Calculated properties

We ran rMS-RPBEl on SnAl<sub>5</sub>Ba<sub>5</sub> (P-6m2) (remark: doubtful) and found that its DOS within ~0.4 eV of E<sub>F</sub> is 0.402 states/eV per atom.
When a substitutional Hf impurity at the Zr site (Hf<sub>Zr</sub>) (site 1 of 3) in TiZr<sub>5</sub>N<sub>6</sub> (C2/m) (substitution level 1/15) is calculated with r2SCAN+SOC, the DOS within ~0.4 eV of E<sub>F</sub> is 0.372 states/eV per atom.
We ran optB88-vdW on SnPt<sub>9</sub>Zr<sub>2</sub> (P4/mmm) and found that its DOS within ~0.4 eV of E<sub>F</sub> is 0.262 states/eV per atom.
When AlGa<sub>4</sub>Rh (I4/mcm) is calculated with DFT (PBEsol), the DOS within ~0.4 eV of E<sub>F</sub> is 0.355 states/eV per atom and the ω<sub>max</sub>(Γ) of the simulation cell is 407.2 cm-1.
We ran hybrid DFT (HSE06) on ZrHf<sub>7</sub>Si<sub>2</sub>C<sub>4</sub> (Cm) and found that its DOS within ~0.4 eV of E<sub>F</sub> is 0.304 states/eV per atom and its enthalpy of mixing ΔH<sub>mix</sub> from the Cmcm end members Zr<sub>4</sub>SiC<sub>2</sub> and Hf<sub>4</sub>SiC<sub>2</sub> is 4.186 meV per atom.
When a neutral Sb interstitial in Ca8Sb5P (I-4) (28-atom cell) is calculated with GAM, the DOS within ~0.4 eV of E<sub>F</sub> is 0.429 states/eV per atom.
When PtSr<sub>3</sub> (P312) is calculated with OFR2, the DOS within ~0.4 eV of E<sub>F</sub> is 0.645 states/eV per atom.
When a substitutional Cu impurity at the Au site (Cu<sub>Au</sub>) in InAu<sub>2</sub>Ni (P4/mmm) (substitution level 1/16) is calculated with DFT (PBEsol), the DOS within ~0.4 eV of E<sub>F</sub> is 0.465 states/eV per atom.
We ran DFT (r2SCAN) on a substitutional Li impurity at the Ag site (Li<sub>Ag</sub>) (4-fold site) in Al<sub>4</sub>ZnAg<sub>3</sub>Sr<sub>2</sub> (C222) (substitution level 1/9) and found that its DOS within ~0.4 eV of E<sub>F</sub> is 0.434 states/eV per atom.
When PtTi<sub>7</sub>C<sub>5</sub> (Cm) (two widely spaced dopants) is calculated with HSE03, the DOS within ~0.4 eV of E<sub>F</sub> is 0.413 states/eV per atom.
We ran optB88-vdW on Al<sub>8</sub>Hf<sub>3</sub>Sc (P3m1) and found that its DOS within ~0.4 eV of E<sub>F</sub> is 0.419 states/eV per atom.
We ran DFT (PBEsol) on a substitutional P impurity at the S site (P<sub>S</sub>) (site 1 of 2) in In<sub>3</sub>Se<sub>2</sub>S<sub>2</sub> (R3m) (substitution level 1/8) and found that its DOS within ~0.4 eV of E<sub>F</sub> is 0.260 states/eV per atom.
When Cu<sub>2</sub>YP<sub>2</sub> (P4/nmm) is calculated with mTASK, the DOS within ~0.4 eV of E<sub>F</sub> is 0.193 states/eV per atom.
We ran DFT (PBEsol) on Co2FeSi (Fm-3m) and found that its DOS within ~0.4 eV of E<sub>F</sub> is 1.183 states/eV per atom, its degree of spin polarisation around E<sub>F</sub> is -68.62 %, its maximum site-projected spin moment is 2.652 Bohr magnetons, its magnetocrystalline anisotropy K per atom (K > 0 for an easy axis) is 0.000 meV per atom, its magnetocrystalline anisotropy constant K (K > 0 for an easy axis) is 0.000 MJ/m³ and its M<sub>orb</sub> for the most magnetic atomic species is 0.066 Bohr magnetons. Measurements on it find an ordered moment of 2.6 μB (L2_1 full Heusler, for Fe, 300 K, XMCD at L2).
When In<sub>2</sub>CoTe<sub>4</sub> (C2) is calculated with rMS-RPBEl, the DOS within ~0.4 eV of E<sub>F</sub> is 0.245 states/eV per atom, the degree of spin polarisation around E<sub>F</sub> is -56.37 % and the maximum site-projected spin moment is 2.131 Bohr magnetons.
We ran hybrid DFT (HSE06) on a neutral Si-site vacancy (V<sub>Si</sub>) in ZnNb<sub>4</sub>Si (P4/mcc) (24-atom host supercell) and found that its DOS within ~0.4 eV of E<sub>F</sub> is 0.597 states/eV per atom.
When Sr2Ni5PdSn (Cm) is calculated with DFT (r2SCAN), the DOS within ~0.4 eV of E<sub>F</sub> is 0.981 states/eV per atom, the Hill shear modulus is 26.52 GPa, the E<sub>Hill</sub> is 72.23 GPa, the enthalpy of mixing ΔH<sub>mix</sub> from the C2/m end members Sr<sub>2</sub>Pd<sub>6</sub>Sn and Sr<sub>2</sub>Ni<sub>6</sub>Sn is 9.735 meV per atom, the Poisson's ratio (Hill) is 0.362 and the polycrystalline longitudinal sound velocity is 4.091 km s⁻¹.
When a substitutional Ag impurity at the Ru site (Ag<sub>Ru</sub>) in Al<sub>5</sub>RuMo<sub>2</sub> (P4/mmm) (substitution level 1/4) is calculated with WC, the DOS within ~0.4 eV of E<sub>F</sub> is 0.632 states/eV per atom.
When a substitutional Ba impurity at the La site (Ba<sub>La</sub>) in AuNi<sub>2</sub>La<sub>2</sub> (Cmmm) (doped with 25% barium) is calculated with HISS, the DOS within ~0.4 eV of E<sub>F</sub> is 0.504 states/eV per atom.
When a neutral Cu antisite on the Ti site (Cu<sub>Ti</sub>) (next to 8 Ru) in CuRu<sub>2</sub>Ti<sub>3</sub> (P4/mmm) (24-atom host supercell) is calculated with r2SCAN+SOC, the DOS within ~0.4 eV of E<sub>F</sub> is 0.688 states/eV per atom.
We ran DFT (PBEsol) on Ir<sub>2</sub>Cr<sub>2</sub>TiHf<sub>3</sub> (I4mm) and found that its DOS within ~0.4 eV of E<sub>F</sub> is 0.824 states/eV per atom, its degree of spin polarisation around E<sub>F</sub> is -24.78 %, its Hill shear modulus is 74.97 GPa, its E<sub>Hill</sub> is 198.1 GPa, its maximum site-projected spin moment is 0.856 Bohr magnetons and its enthalpy of mixing ΔH<sub>mix</sub> from the P4/mmm end members Hf<sub>2</sub>CrIr and Ti<sub>2</sub>CrIr is 26.18 meV per atom.
We ran DFT (PBEsol) on a substitutional Mo impurity at the Fe site (Mo<sub>Fe</sub>) (next to 3 Co and 9 Ni) in Ni<sub>9</sub>Co<sub>3</sub>Fe<sub>4</sub> (R-3m) (doped with 25% molybdenum) and found that its DOS within ~0.4 eV of E<sub>F</sub> is 0.904 states/eV per atom, its degree of spin polarisation around E<sub>F</sub> is -33.99 %, its total spin moment m<sub>s</sub> of the cell is 16.38 Bohr magnetons and its maximum site-projected spin moment is 2.978 Bohr magnetons.
When a substitutional Mn impurity at the Ru site (Mn<sub>Ru</sub>) (13-fold site) in Ru<sub>3</sub>NbSi<sub>2</sub> (P4/mmm) (substitution level 1/12) is calculated with hybrid DFT (HSE06), the DOS within ~0.4 eV of E<sub>F</sub> is 0.367 states/eV per atom.
When a substitutional Ni impurity at the Si site (Ni<sub>Si</sub>) in Ru<sub>2</sub>Si (Pnma) (substitution level 1/8) is calculated with DFT (PBEsol), the DOS within ~0.4 eV of E<sub>F</sub> is 0.882 states/eV per atom.